Calculations on Ruddlesden-Popper Ba2ZrO4 [I4/mmm] with r²SCAN yield a mean atomic volume of 16.9 Å³/atom. In the lab, Ba2ZrO4 (I4/mmm) shows a volume of 17.16 Å³/atom (diffraction).

With r²SCAN, we obtain for the (041) Sr3Pd2As3 surface [Cmcm, #63] a surface energy of 0.74 J/m².